Crystal, Space group, System, Method, Remark, Calculated band gap [eV], measured
K4Mg4As2BiSb, I4mm, -, HSE06, -, 1.4, -
Ce4Cu3PtIn2, Amm2, -, HSE06, -, 0.0, -
Fe4Al3Si(110) surface, P4/mmm, 7.9 Å thick, PBEsol+DMFT, -, 0.0, -
Hf3ZrCl8, Cm, -, optB88-vdW, -, 0.8, -
In6GaBi, P4/mmm, -, PBEsol+D3, -, 0.0, -
Mg2La2Sb2N(100) surface, I4/mmm, 9.1 Å thick, LDA, -, 0.0, -
Rh8Ni(110) surface, I4/mmm, 11.3 Å thick, HSE03, -, 0.0, -
FeCo8, C2/m, -, HISS, -, 0.0, -
VPdS2(11-20) surface, P-6m2, 6.1 Å thick, PBEsol, -, 0.0, -
Zr4S3OH4Br4, R3m, -, HSE06+D3, -, 3.2, -
ZrAu2Al2(100) surface, P4/nmm, 6.1 Å thick, HSE06, -, 0.0, -
Mo3PtSeS3Te4, R3m, -, HSE06, -, 0.0, -
Rh6CoPt2, -, "(100)-oriented slab, thickness t ≈ 11 Å (ordered-cell indices), Ir substitution at the outermost Rh sites", r2SCAN, -, 0.0, -
BaHfAu2Ga2, P-6m2, -, HSE06, -, 0.0, -
LaZnAs2, -, "(100)-oriented slab, thickness t ≈ 8 Å (ordered-cell indices), Cd substitution at the outermost Zn sites", HSE06, -, 0.0, -
InAl4As3Sb2(010) surface, Cm, 6.3 Å thick, HSE06, -, 0.8, -
Mg8Ga(001) surface, I4/mmm, 6.6 Å thick, SOGGA, -, 0.0, -
Ni5Ga2Sb(100) surface, I4/mmm, 7.5 Å thick, LDA, -, 0.0, -
ScGe2(001) surface, Cmcm, 9.4 Å thick, PBEsol, -, 0.0, "bulk ScGe2 (Cmcm): band gap = 0 eV (a metal, no gap)"
La6GeTe3S2(010) surface, C2/m, 19.3 Å thick, PBEsol, -, 0.0, -
VW, Imma, -, PBEsol+DMFT, -, 0.0, -
NaLiZnSe2(110) surface, C2/m, 7.6 Å thick, HSE06, -, 3.2, -
FrMnBr3(10-10) surface, P63/mmc, 13.2 Å thick, HSE12s, not the ground state, 4.6, -
ScAgCuIn, F-43m, -, HSE12, -, 0.0, -